DFT results

At the GGA-PBEsol level, the Nb-Ir-Ga compound Nb5IrGa2 (I4/mmm) shows a mean atomic volume of 16.3 Å^3/atom. At the r2SCAN+rVV10 level, the Ir-Co-Rh-Al compound IrCoRhAl4 (Amm2) ((001) biaxial strain, ε = -1%) shows a mean atomic volume of 13.8 Å^3/atom. According to MEAM (force field), the Co-Al compound Co5Al (P-62m) (under an applied pressure of 4 GPa) has a mean atomic volume of 11.4 Å^3/atom. According to PET-OMat-S (machine-learned potential), RhC6N6H3 (P-31m) ((0001) biaxial strain, ε = -2.4%) has a mean atomic volume of 13.7 Å^3/atom. According to r²SCAN, rutile VO2 (uniaxially strained by +2.4% along [110]) has a mean atomic volume of 9.9 Å^3/atom. Experiment gives unstrained VO2 (P42/mnm) a volume of 9.77 Å³/atom (diffraction). According to PET-MAD-S 1.6 (machine-learned potential), zinc tantalum oxide (ZnTa2O6) (C2) ((001) biaxial strain, ε = +2.4%) has a mean atomic volume of 12.7 Å^3/atom. In the lab, unstrained ZnTa2O6 (Pbcn) shows a volume of 11.32 Å³/atom (diffraction). At the r²SCAN level, double perovskite Sr2CaIrO6 (remark: not the ground state) shows a mean atomic volume of 13.8 Å^3/atom. According to GGA-PBEsol, In3TiCu2O6 (C2/m) (remark: doubtful) has a mean atomic volume of 14.1 Å^3/atom. At the r2SCANh level, Li3PO4 (I-42m) shows a mean atomic volume of 9.4 Å^3/atom. When Li3PO4 (Pnma) is measured, the volume is 9.85 Å³/atom (diffraction). According to r²SCAN, cesium strontium bismuth oxide (CsSr2BiO5) (Immm) has a mean atomic volume of 17.8 Å^3/atom. According to revM06, CsNO2 (P3_121) has a mean atomic volume of 19.6 Å^3/atom. According to r²SCAN, Pb2Sn2Se3Te (P4mm) has a mean atomic volume of 30.3 Å^3/atom. At the r²SCAN level, In2Ga4AlP7 (R3m) shows a mean atomic volume of 21.8 Å^3/atom. At the GGA-PBEsol level, the La-Fe-Al compound LaFe4Al8 (I4/mmm) ((001) biaxial strain, ε = -0.75%) shows a mean atomic volume of 14.5 Å^3/atom. At the MACE-MPA-0 (machine-learned potential) level, MgAlInSiO6 (R3) shows a mean atomic volume of 9.9 Å^3/atom. According to OFR2, Hg2Sn4Se5Te (P3m1) has a mean atomic volume of 25.9 Å^3/atom. According to EAM (force field), the Mo-Co-Ni compound MoCo2Ni (I-4m2) has a mean atomic volume of 12.2 Å^3/atom. According to GGA-PBEsol, the Mn-Fe-Pd-Ni compound MnFePdNi (Pmmm) has a mean atomic volume of 12.2 Å^3/atom. At the r²SCAN level, ZnPb3S3Se (Pmmm) shows a mean atomic volume of 25.0 Å^3/atom. At the r²SCAN level, tin cadmium selenide (SnCd3Se4) (Cmmm) shows a mean atomic volume of 24.0 Å^3/atom. At the MACE-MPA-0 (machine-learned potential) level, cadmium tin selenide (CdSn2Se3) (I4/mmm) shows a mean atomic volume of 26.4 Å^3/atom. At the PET-MAD-S 1.6+D3(BJ) (machine-learned potential) level, C14H16N2O6 (P-1) (under an applied pressure of 8 GPa) shows a mean atomic volume of 6.7 Å^3/atom. When C14H16N2O6 (P-1) at ambient pressure is measured, the volume is 9.51 Å³/atom (298 K, diffraction). At the GGA-PBEsol level, Cd2Be2SeTe3 (P3m1) shows a mean atomic volume of 26.4 Å^3/atom. According to MACE-MPA-0 (machine-learned potential), barium calcium titanium oxide (BaCaTi2O6) (Amm2) has a mean atomic volume of 12.7 Å^3/atom. According to PET-MAD-S 1.6 (machine-learned potential), Ru2As2TeSe (P-1) has a mean atomic volume of 19.0 Å^3/atom. According to GGA-PBEsol, Cu2HgSiS2Se2 (Fmm2) has a mean atomic volume of 20.4 Å^3/atom. At the r²SCAN level, Mg2Ni2Al (Immm) shows a mean atomic volume of 15.1 Å^3/atom. According to r²SCAN, TaNbCN (P-1) has a mean atomic volume of 11.1 Å^3/atom. According to GGA-PBEsol, the Au-Bi compound Au2Bi3 (P6_3/mmc) has a mean atomic volume of 26.7 Å^3/atom. At the N12 level, SrZrTeO6 (P312) shows a mean atomic volume of 14.7 Å^3/atom. According to GGA-PBEsol, the Co-Cu-Al compound CoCuAl3 (I4mm) has a mean atomic volume of 12.8 Å^3/atom. At the PET-OMAD-S (machine-learned potential) level, Ga3AsTe3 (R3m) (at 3 GPa) shows a mean atomic volume of 24.0 Å^3/atom.